Simulation summary

Within HSE06@PBE, Al2GaInO6 (space group Cm) (-1% [100] uniaxial strain) is found to have a computed band gap of 3.9 eV. A sheet of PbO was studied in hybrid DFT (HSE06), where its computed band gap equals 3.5 eV. Within PBE0@PBE, Cd6Se5Te (space group R3) (+3% [0001] uniaxial strain) is found to have a computed band gap of 2.0 eV. Within DFT (PBEsol), ordered Cd0.125Mg0.875 (space group P-6m2) is found to have a computed band gap of 0.0 eV. Within DFT (r2SCAN), AlIn2AsSb2 (space group P3m1) (external pressure of 2 GPa) (remark: doubtful: so small a gap may close between the k-points) is found to have a computed band gap of 0.0 eV. Within DFT (PBEsol), LiBaTeF (space group P4/nmm) is found to have a computed band gap of 2.5 eV. When GeS0.25Se0.75 (alloy, Pnma) is measured, the band gap is 1.27 eV (nanostructure, diffuse reflectance). Within DFT (LDA), ordered GeS0.25Se0.75 (space group P4/mmm) is found to have a computed band gap of 0.0 eV. Measurements on unstrained SnO (P4/nmm) find a band gap of 0.7 eV. Within HSE06+D3(BJ), SnO (space group Pmn21) (+2% uniaxial strain along [001]) is found to have a computed band gap of 2.0 eV. When Mo6YS8 (R-3) is measured, the band gap is 0 eV (a metal, no gap). Mo6YS8 (space group R-3) was studied in PW91, where its computed band gap equals 0.0 eV. Within DFT (PBE), NbTaAsP (space group Cm) (-0.75% [010] uniaxial strain) is found to have a computed band gap of 0.0 eV. Within r2SCAN+rVV10, HfRuMoN3 (space group I4mm) is found to have a computed band gap of 0.0 eV. Al2NiMn (space group P4/mmm) was studied in r2SCAN+rVV10, where its computed band gap equals 0.0 eV. Sn2F3I (space group Cmcm) (+1% [100] uniaxial strain) was studied in HSE06@PBE, where its computed band gap equals 3.0 eV. Within LDA (VWN), L12 GaFe3 is found to have a computed band gap of 0.0 eV. Within hybrid DFT (HSE06), In2SSe2 (space group P-3m1) ((0001)-plane biaxial strain: -1%) is found to have a computed band gap of 0.7 eV. Within SCAN, SnGeC (space group Imm2) is found to have a computed band gap of 0.0 eV. Within DFT (PBE), an ultrathin sheet of SnTiS3Se is found to have a computed band gap of 0.0 eV. Zn3Hg3SeTe5 (space group P3m1) ((0001)-plane biaxial strain: +1%) was studied in PBE+D3, where its computed band gap equals 0.0 eV. Ge5SiN8 (space group I-4) was studied in DFT (PBE), where its computed band gap equals 2.3 eV. Within PW91, BAl3C3 (space group P6_3/mmc) is found to have a computed band gap of 0.0 eV. Within B3LYP, SnGeS2Se2 (space group Pm) (+2.4% uniaxial strain along [001]) is found to have a computed band gap of 1.3 eV. Measurements on unstrained AlAs (cubic, F-43m) find a band gap of 2.16 eV (indirect). Within PBE0@PBE, wurtzite AlAs (space group P63mc) (-1.5% biaxial strain in the (0001) plane) is found to have a computed band gap of 2.9 eV. As measured, SiO2 (amorphous, fused silica) has a band gap of 8.9 eV. high quartz (silicon dioxide) was studied in SCAN, where its computed band gap equals 6.3 eV. Within DFT (PBEsol), SnPbSeTe (space group P4/mmm) (external pressure of 4 GPa) is found to have a computed band gap of 0.0 eV.